crystal, space group, case, functional, remark, result, observed
ThAl, #63, -, r2SCAN, -, longest Th–neighbour distance in the first coordination sphere 3.326 Å, -
ZrSn3S8, #166, biaxially strained by +1.5% in the (0001) plane, PBEsol, -, mean atomic volume 23.6 Å³ per atom, -
AgAuSc2O4, #187, -, MACE-MPA-0 (machine-learned potential), without LO-TO splitting, maximum zone-center phonon frequency (no LO-TO splitting) 629 cm-1, -
ScFeCl6, -, sheet, PBEsol, doubtful, harmonic average of the effective mass of holes over crystal directions 4.015 m_0, -
spinel CdAl2O4, Fd-3m, +0.8% uniaxial strain along [001], HSE06@PBE, -, calculated E_gap 4.39 eV, -
Fe3Si, #223, -, SevenNet-l3i5 (machine-learned potential), -, Hill shear modulus 67.02 GPa; modulus of elasticity (Hill average) 179.1 GPa; C11 363.4 GPa; C12 91.53 GPa; C44 39.95 GPa; ν (Hill average) 0.336, "Fe3Si (Fm-3m): shear modulus 88 GPa (experimental value quoted from Rausch and Kayser), Young's modulus 200 GPa (polycrystal, 293 K, flexural resonance)"
zinc-blende AlN, -, -, PW91, -, Hill shear modulus 121.7 GPa; modulus of elasticity (Hill average) 302.3 GPa; C11 284.6 GPa; C12 150.1 GPa; C44 180.9 GPa, "AlN (P63mc): shear modulus 130 GPa; AlN (hexagonal, P63mc): Young's modulus 345 GPa"
ordered PtGe0.5Si0.5, #31, biaxially strained by +2% in the (010) plane, PBEsol, -, a 3.699 Å; lattice parameter b 5.582 Å; unit cell dimension c 6.121 Å; ρ_calc 12.90 g/cm^3; nearest-neighbor distance averaged over all atoms 2.450 Å; shortest bond length from Pt to its first coordination sphere 2.415 Å, -
InGaZnO4, #160, +0.5% strain applied along the [11-20] axis, PBE+D3(BJ), -, mean atomic volume 12.1 Å³ per atom, -
ordered SnS1.5Se0.5, #156, biaxially strained by -2% in the (0001) plane, PBE+D3(BJ), -, ΔE vs. the undeformed cell 8.775 meV atom⁻¹; direction-averaged in-plane stress σ_ip (positive for tension) -3.068 GPa, -
ordered Ta0.75Nb0.25Ru, #47, under 6 GPa pressure, r2SCAN, -, calculated E_gap 0.00 eV, -
ordered K0.75Rb0.25F, #65, -, PBE, -, Hill shear modulus 15.60 GPa; modulus of elasticity (Hill average) 39.47 GPa, -
Mn2FeCo, #71, biaxially strained by +2.4% in the (001) plane, PBEsol, -, a 2.790 Å; lattice parameter b 4.043 Å; unit cell dimension c 7.844 Å; ρ_calc 8.432 g/cm^3; nearest-neighbor distance averaged over all atoms 2.403 Å; shortest bond length from Fe to its first coordination sphere 2.400 Å, -
Pd2CrNiO4, #10, -, optB88-vdW, -, magnetic moment 0.48 μB/atom, -
PdNb2S3Se3, #8, -, PBE+D3(BJ), -, average DOS within approximately ±0.2 eV of the Fermi level 0.175 states/eV per atom, -
rutile-type CaBr2, #136, "+2% uniaxial deformation along [110], cell otherwise fixed", rSCAN, -, conduction-band effective mass 0.67 m_0, -
ReWTe4, #187, -, LDA, -, calculated E_gap 0.00 eV, -
GeC, #156, -, GFN1-xTB (tight binding), -, Hill shear modulus 108.7 GPa; modulus of elasticity (Hill average) 265.9 GPa; C11 317.6 GPa; C12 92.07 GPa; C13 67.66 GPa, -
TaVTe8, P422, "+3.6% biaxial strain in the (110) plane, other dimensions held", PBE, -, nearest-neighbor distance averaged over all atoms 2.876 Å; shortest bond length from Te to its first coordination sphere 2.872 Å; longest Te–neighbour distance in the first coordination sphere 3.239 Å, -
ScGa2AlO6, #146, "(0001)-plane biaxial strain: -2.25%, cell clamped out of plane", PBE, -, conduction-band effective mass 0.41 m_0, -
ScBa2NbO6, #123, biaxially strained by -1.6% in the (001) plane, MACE-MPA-0 (machine-learned potential), -, mean atomic volume 14.3 Å³ per atom, -
cubic CsPbBr3, Pm-3m, -, optB86b-vdW, -, calculated E_gap 1.68 eV, -
YSc3In3N7, #107, sheared by +1.8% between the [110] and [001] axes, PET-OMat-S (machine-learned potential), -, ΔE vs. the undeformed cell 1.584 meV atom⁻¹; shear stress 2.200 GPa, -
MnFeCo6, #123, biaxially strained by +2.4% in the (100) plane, PBEsol, -, unit cell dimension c 7.091 Å; ρ_calc 9.051 g/cm^3; nearest-neighbor distance averaged over all atoms 2.438 Å; shortest bond length from Fe to its first coordination sphere 2.452 Å; longest Fe–neighbour distance in the first coordination sphere 2.525 Å; perpendicular strain ε_⊥ along the (100) normal -2.130 %, -
EuScMn4P4, #10, -, SevenNet-0 (machine-learned potential), without LO-TO splitting, maximum zone-center phonon frequency (no LO-TO splitting) 362 cm-1, -
Ag6InPb, #123, -, PET-OMAD-S (machine-learned potential), -, C44 24.22 GPa; ν (Hill average) 0.401; polycrystalline longitudinal sound velocity 3.196 km s⁻¹; transverse wave speed c_T in a polycrystalline solid 1.302 km s⁻¹; Debye temperature Θ_D from the average sound velocity 165.8 K, -
rock-salt ZrN, Fm-3m, -, PBEsol, -, average DOS within approximately ±0.2 eV of the Fermi level 0.326 states/eV per atom; average v_F 10.38 10⁵ m/s, -
TiWGe, #189, biaxially strained by +1% in the (11-20) plane, r2SCAN, -, perpendicular strain ε_⊥ along the (11-20) normal -1.161 %, -
PtNi3Si4, #6, biaxially strained by +2.4% in the (010) plane, r2SCAN, -, average DOS within approximately ±0.2 eV of the Fermi level 0.295 states/eV per atom, -
alpha-SnO, -, -, LDA, doubtful: it includes the strain energy of another functional's geometry, energy relative to the Cmce phase -143.3 meV atom⁻¹, -
LiAgO, #111, -, PBE, without LO-TO splitting, maximum zone-center phonon frequency (no LO-TO splitting) 705 cm-1, -
rhombohedral Cr2Se3, -, biaxially strained by +2.4% in the (0001) plane, WC, -, largest atomic spin magnetic moment 3.296 μ_B, "unstrained Cr2Se3 (R-3): ordered moment 2.6 μB (for Cr, 6.5 K, quoted from the magnetic structure study of Adachi et al.)"